Calculated properties

1. RbCu3TeSe (P3m1): rev-vdW-DF2 calculated minimum vertical band gap 1.430 eV
2. CsPSSe2 (Immm): DFT-r2SCAN calculated minimum vertical band gap 1.641 eV
3. MgCdZn3Te5 (R3m): DFT-HSE06 calculated minimum vertical band gap 2.004 eV
4. Na2TlInBr4 (P2/m), +1.5% uniaxial strain along [100]: DFT-r2SCAN calculated minimum vertical band gap 3.053 eV
5. Ga5As4Sb (Cm): DFT-HSE06 calculated minimum vertical band gap 0.925 eV, harmonic mean of the directional hole effective masses 0.122 m0
6. Rb2Mg2AsSb (P4mm): DFT-HSE06 calculated minimum vertical band gap 1.760 eV
7. Pb3ZnS3Se (P3m1): DFT-HSE06 calculated minimum vertical band gap 2.144 eV
8. scheelite CaWO4: DFT-HSE06 calculated minimum vertical band gap 5.829 eV
9. InSbSe3 (Cmc2_1), -3% axial strain in the [100] direction: GW (G₀W₀@HSE06) calculated minimum vertical band gap 1.699 eV; vs measured: unstrained InSbSe3 (Pnma): band gap 0.92 eV (optical measurement)
10. IO2F (Cc), +2% equibiaxial strain in (010): GW (G₀W₀@r2SCAN) calculated minimum vertical band gap 4.024 eV
11. BiSb3Te6 (R3m): optB88-vdW calculated minimum vertical band gap 0.200 eV; vs measured: BiSb3Te6 (alloy, R-3m): band gap 0.17 eV (FTIR absorption edge)
12. Mg2SnPbS2Se2 (Cm): PBE0-1/3 calculated minimum vertical band gap 2.952 eV
13. SnHgSe2 (P6_3mc): DFT-HSE06 calculated minimum vertical band gap 1.218 eV
14. CaBi2O4 (C2/m): DFT-HSE06 calculated minimum vertical band gap 3.158 eV
15. GaAlAsSb (Pmm2): DFT-PBEsol (remark: doubtful: the gap is so narrow that the bands may be crossed or inverted) calculated minimum vertical band gap 0.275 eV
16. Al4PAs2Sb (I-4): r2SCAN+rVV10 calculated minimum vertical band gap 1.421 eV